First-principles data

Sr₃Al₃Ge₂SbO₁₄ (P321, #150), temperature: 300 | Boltzmann equation in PBEsol | mean κL at 300 K (BTE, PBEsol) 2.02 W/m·K | smallest eigenvalue of κ_lat (PBEsol, phonon BTE, T = 300 K) 1.76 W/m·K | lattice thermal conductivity anisotropy κ_max/κ_min at 300 K (PBEsol, BTE) 1.44 | mean frequency-normalised phonon broadening at 300 K from Boltzmann transport with the PBEsol functional 2.65 % | ratio of off-diagonal to total phonon thermal conductivity at 300 K in a PBEsol BTE calculation 26.70 %
15R-ZnS, temperature: 300 | Boltzmann equation in PBEsol | mean κL at 300 K (BTE, PBEsol) 35.80 W/m·K | smallest eigenvalue of κ_lat (PBEsol, phonon BTE, T = 300 K) 35.47 W/m·K | lattice thermal conductivity anisotropy κ_max/κ_min at 300 K (PBEsol, BTE) 1.03 | mean frequency-normalised phonon broadening at 300 K from Boltzmann transport with the PBEsol functional 1.60 % | ratio of off-diagonal to total phonon thermal conductivity at 300 K in a PBEsol BTE calculation 1.00 %; vs measured: ZnS (F-43m): thermal conductivity = 27 W/(m K) (300 K)
MgZnO2 (P3m1), temperature: 300 | Boltzmann equation in PBEsol | mean κL at 300 K (BTE, PBEsol) 41.86 W/m·K | smallest eigenvalue of κ_lat (PBEsol, phonon BTE, T = 300 K) 32.29 W/m·K | lattice thermal conductivity anisotropy κ_max/κ_min at 300 K (PBEsol, BTE) 1.44 | mean frequency-normalised phonon broadening at 300 K from Boltzmann transport with the PBEsol functional 0.91 % | ratio of off-diagonal to total phonon thermal conductivity at 300 K in a PBEsol BTE calculation 0.28 %
9R-BaSiO₃, temperature: 300 | Boltzmann equation in PBEsol | mean κL at 300 K (BTE, PBEsol) 6.50 W/m·K | smallest eigenvalue of κ_lat (PBEsol, phonon BTE, T = 300 K) 5.62 W/m·K | lattice thermal conductivity anisotropy κ_max/κ_min at 300 K (PBEsol, BTE) 1.47 | mean frequency-normalised phonon broadening at 300 K from Boltzmann transport with the PBEsol functional 2.72 % | ratio of off-diagonal to total phonon thermal conductivity at 300 K in a PBEsol BTE calculation 8.45 %
Zn₂Si₂SbAs₃ (C2, #5), temperature: 300 | Boltzmann equation in PBEsol | mean κL at 300 K (BTE, PBEsol) 13.90 W/m·K | smallest eigenvalue of κ_lat (PBEsol, phonon BTE, T = 300 K) 13.27 W/m·K | lattice thermal conductivity anisotropy κ_max/κ_min at 300 K (PBEsol, BTE) 1.14 | mean frequency-normalised phonon broadening at 300 K from Boltzmann transport with the PBEsol functional 0.63 % | ratio of off-diagonal to total phonon thermal conductivity at 300 K in a PBEsol BTE calculation 0.50 %
kesterite Cu₂ZnSiTe₄, temperature: 300, grain: 50 | Boltzmann equation in PBEsol | mean κL at 300 K (BTE, PBEsol) 8.85 W/m·K | smallest eigenvalue of κ_lat (PBEsol, phonon BTE, T = 300 K) 8.08 W/m·K | lattice thermal conductivity anisotropy κ_max/κ_min at 300 K (PBEsol, BTE) 1.14 | mean frequency-normalised phonon broadening at 300 K from Boltzmann transport with the PBEsol functional 1.10 % | ratio of off-diagonal to total phonon thermal conductivity at 300 K in a PBEsol BTE calculation 0.97 % | PBEsol mean LTC in 50 nm grains at 300 K from Boltzmann transport theory 2.96 W/m·K
BeZnSi₂As₄ (I-4, #82), temperature: 300 | Boltzmann equation in PBEsol | mean κL at 300 K (BTE, PBEsol) 34.91 W/m·K | smallest eigenvalue of κ_lat (PBEsol, phonon BTE, T = 300 K) 31.70 W/m·K | lattice thermal conductivity anisotropy κ_max/κ_min at 300 K (PBEsol, BTE) 1.15 | mean frequency-normalised phonon broadening at 300 K from Boltzmann transport with the PBEsol functional 0.40 % | ratio of off-diagonal to total phonon thermal conductivity at 300 K in a PBEsol BTE calculation 0.00 %
CdAl₄Sb₄S (R3m, #160), temperature: 300 | Boltzmann equation in PBEsol | mean κL at 300 K (BTE, PBEsol) 11.03 W/m·K | smallest eigenvalue of κ_lat (PBEsol, phonon BTE, T = 300 K) 8.31 W/m·K | lattice thermal conductivity anisotropy κ_max/κ_min at 300 K (PBEsol, BTE) 1.49 | mean frequency-normalised phonon broadening at 300 K from Boltzmann transport with the PBEsol functional 0.76 % | ratio of off-diagonal to total phonon thermal conductivity at 300 K in a PBEsol BTE calculation 0.69 %
Ga₂Sn₂S₅ (Pna2₁, #33), temperature: 300 | Boltzmann equation in PBEsol | mean κL at 300 K (BTE, PBEsol) 1.04 W/m·K | smallest eigenvalue of κ_lat (PBEsol, phonon BTE, T = 300 K) 0.86 W/m·K | lattice thermal conductivity anisotropy κ_max/κ_min at 300 K (PBEsol, BTE) 1.38 | mean frequency-normalised phonon broadening at 300 K from Boltzmann transport with the PBEsol functional 2.82 % | ratio of off-diagonal to total phonon thermal conductivity at 300 K in a PBEsol BTE calculation 19.37 %
Ba3Ta4O12 (Im-3m), temperature: 300 | Boltzmann equation in PBEsol (remark: without scattering by electrons; metallic, and in good metals electrons carry most of the heat; the lattice part leaves out scattering by electrons, so may be too high) | mean κL at 300 K (BTE, PBEsol) 11.39 W/m·K | smallest eigenvalue of κ_lat (PBEsol, phonon BTE, T = 300 K) 11.39 W/m·K | lattice thermal conductivity anisotropy κ_max/κ_min at 300 K (PBEsol, BTE) 1.00
SnGe₄Te₄Se (R3m, #160), temperature: 300 | Boltzmann equation in PBEsol | mean κL at 300 K (BTE, PBEsol) 2.30 W/m·K | smallest eigenvalue of κ_lat (PBEsol, phonon BTE, T = 300 K) 1.95 W/m·K | lattice thermal conductivity anisotropy κ_max/κ_min at 300 K (PBEsol, BTE) 1.27 | mean frequency-normalised phonon broadening at 300 K from Boltzmann transport with the PBEsol functional 2.32 % | ratio of off-diagonal to total phonon thermal conductivity at 300 K in a PBEsol BTE calculation 14.97 %
AgInTeSe (I212121), temperature: 300 | Boltzmann equation in PBEsol (remark: without scattering by electrons) | mean κL at 300 K (BTE, PBEsol) 1.36 W/m·K | smallest eigenvalue of κ_lat (PBEsol, phonon BTE, T = 300 K) 1.33 W/m·K | lattice thermal conductivity anisotropy κ_max/κ_min at 300 K (PBEsol, BTE) 1.04
Sr₃TaAs₃O (Pnma, #62), temperature: 300 | Boltzmann equation in PBEsol | mean κL at 300 K (BTE, PBEsol) 3.09 W/m·K | smallest eigenvalue of κ_lat (PBEsol, phonon BTE, T = 300 K) 1.70 W/m·K | lattice thermal conductivity anisotropy κ_max/κ_min at 300 K (PBEsol, BTE) 2.31 | mean frequency-normalised phonon broadening at 300 K from Boltzmann transport with the PBEsol functional 1.40 % | ratio of off-diagonal to total phonon thermal conductivity at 300 K in a PBEsol BTE calculation 5.05 %
Ca₂Ga₂O₅ (Pbca, #61), temperature: 300 | Boltzmann equation in PBEsol | mean κL at 300 K (BTE, PBEsol) 2.18 W/m·K | mean frequency-normalised phonon broadening at 300 K from Boltzmann transport with the PBEsol functional 3.65 % | ratio of off-diagonal to total phonon thermal conductivity at 300 K in a PBEsol BTE calculation 36.88 %
kyanite (Al₂SiO₅), temperature: 300, grain: 20 | Boltzmann equation in PBEsol | mean κL at 300 K (BTE, PBEsol) 22.08 W/m·K | smallest eigenvalue of κ_lat (PBEsol, phonon BTE, T = 300 K) 20.29 W/m·K | lattice thermal conductivity anisotropy κ_max/κ_min at 300 K (PBEsol, BTE) 1.25 | mean frequency-normalised phonon broadening at 300 K from Boltzmann transport with the PBEsol functional 0.81 % | ratio of off-diagonal to total phonon thermal conductivity at 300 K in a PBEsol BTE calculation 3.73 % | PBEsol mean LTC in 20 nm grains at 300 K from Boltzmann transport theory 6.43 W/m·K; vs measured: thermal conductivity = 14.16 W/(m K) (kyanite, 293 K)
CaGa₄O₇ (C2/c, #15), temperature: 300 | Boltzmann equation in PBEsol | mean κL at 300 K (BTE, PBEsol) 5.72 W/m·K | smallest eigenvalue of κ_lat (PBEsol, phonon BTE, T = 300 K) 4.66 W/m·K | lattice thermal conductivity anisotropy κ_max/κ_min at 300 K (PBEsol, BTE) 1.65 | mean frequency-normalised phonon broadening at 300 K from Boltzmann transport with the PBEsol functional 1.57 % | ratio of off-diagonal to total phonon thermal conductivity at 300 K in a PBEsol BTE calculation 9.01 %
CdSbS₂Br (C2/m, #12), temperature: 300 | Boltzmann equation in PBEsol | mean κL at 300 K (BTE, PBEsol) 0.88 W/m·K | smallest eigenvalue of κ_lat (PBEsol, phonon BTE, T = 300 K) 0.53 W/m·K | lattice thermal conductivity anisotropy κ_max/κ_min at 300 K (PBEsol, BTE) 2.63 | mean frequency-normalised phonon broadening at 300 K from Boltzmann transport with the PBEsol functional 6.70 % | ratio of off-diagonal to total phonon thermal conductivity at 300 K in a PBEsol BTE calculation 25.50 %
ZnGaPS (R3m, #160), temperature: 300 | Boltzmann equation in PBEsol | mean κL at 300 K (BTE, PBEsol) 33.54 W/m·K | smallest eigenvalue of κ_lat (PBEsol, phonon BTE, T = 300 K) 32.55 W/m·K | lattice thermal conductivity anisotropy κ_max/κ_min at 300 K (PBEsol, BTE) 1.09 | mean frequency-normalised phonon broadening at 300 K from Boltzmann transport with the PBEsol functional 1.23 % | ratio of off-diagonal to total phonon thermal conductivity at 300 K in a PBEsol BTE calculation 0.29 %
HgCd₃S₄ (Pmn2₁, #31), temperature: 300 | Boltzmann equation in PBEsol | mean κL at 300 K (BTE, PBEsol) 2.46 W/m·K | smallest eigenvalue of κ_lat (PBEsol, phonon BTE, T = 300 K) 2.33 W/m·K | lattice thermal conductivity anisotropy κ_max/κ_min at 300 K (PBEsol, BTE) 1.12 | mean frequency-normalised phonon broadening at 300 K from Boltzmann transport with the PBEsol functional 1.70 % | ratio of off-diagonal to total phonon thermal conductivity at 300 K in a PBEsol BTE calculation 4.73 %
Na₂ZnSiTe₄ (I-42m, #121), temperature: 300 | Boltzmann equation in PBEsol | mean κL at 300 K (BTE, PBEsol) 0.70 W/m·K | smallest eigenvalue of κ_lat (PBEsol, phonon BTE, T = 300 K) 0.46 W/m·K | lattice thermal conductivity anisotropy κ_max/κ_min at 300 K (PBEsol, BTE) 2.64 | mean frequency-normalised phonon broadening at 300 K from Boltzmann transport with the PBEsol functional 6.58 % | ratio of off-diagonal to total phonon thermal conductivity at 300 K in a PBEsol BTE calculation 16.96 %
CuBe₂GaTe₄ (I-42m, #121), temperature: 300 | Boltzmann equation in PBEsol | mean κL at 300 K (BTE, PBEsol) 21.37 W/m·K | smallest eigenvalue of κ_lat (PBEsol, phonon BTE, T = 300 K) 18.87 W/m·K | lattice thermal conductivity anisotropy κ_max/κ_min at 300 K (PBEsol, BTE) 1.20 | mean frequency-normalised phonon broadening at 300 K from Boltzmann transport with the PBEsol functional 0.66 % | ratio of off-diagonal to total phonon thermal conductivity at 300 K in a PBEsol BTE calculation 0.44 %
MgPdTe (F-43m, #216), temperature: 300 | Boltzmann equation in PBEsol (remark: without scattering by electrons; metallic, and in good metals electrons carry most of the heat; the lattice part leaves out scattering by electrons, so may be too high) | mean κL at 300 K (BTE, PBEsol) 5.91 W/m·K | smallest eigenvalue of κ_lat (PBEsol, phonon BTE, T = 300 K) 5.91 W/m·K | lattice thermal conductivity anisotropy κ_max/κ_min at 300 K (PBEsol, BTE) 1.00
Cs₂SiAs₂ (Ibam, #72), temperature: 300 | Boltzmann equation in PBEsol | mean κL at 300 K (BTE, PBEsol) 0.90 W/m·K | smallest eigenvalue of κ_lat (PBEsol, phonon BTE, T = 300 K) 0.37 W/m·K | lattice thermal conductivity anisotropy κ_max/κ_min at 300 K (PBEsol, BTE) 4.98 | mean frequency-normalised phonon broadening at 300 K from Boltzmann transport with the PBEsol functional 3.60 % | ratio of off-diagonal to total phonon thermal conductivity at 300 K in a PBEsol BTE calculation 8.00 %
MgCdSn₂P₄ (I-4, #82), temperature: 300 | Boltzmann equation in PBEsol | mean κL at 300 K (BTE, PBEsol) 12.76 W/m·K | smallest eigenvalue of κ_lat (PBEsol, phonon BTE, T = 300 K) 12.70 W/m·K | lattice thermal conductivity anisotropy κ_max/κ_min at 300 K (PBEsol, BTE) 1.01 | mean frequency-normalised phonon broadening at 300 K from Boltzmann transport with the PBEsol functional 0.62 % | ratio of off-diagonal to total phonon thermal conductivity at 300 K in a PBEsol BTE calculation 0.42 %
zinc-blende CdTe (F-43m), temperature: 300 | Boltzmann equation in PBEsol | mean κL at 300 K (BTE, PBEsol) 5.93 W/m·K | smallest eigenvalue of κ_lat (PBEsol, phonon BTE, T = 300 K) 5.93 W/m·K | lattice thermal conductivity anisotropy κ_max/κ_min at 300 K (PBEsol, BTE) 1.00 | mean frequency-normalised phonon broadening at 300 K from Boltzmann transport with the PBEsol functional 2.60 % | ratio of off-diagonal to total phonon thermal conductivity at 300 K in a PBEsol BTE calculation 2.00 %; vs measured: thermal conductivity = 0.06 W/(cm K), or 6 W/(m K) (zincblende)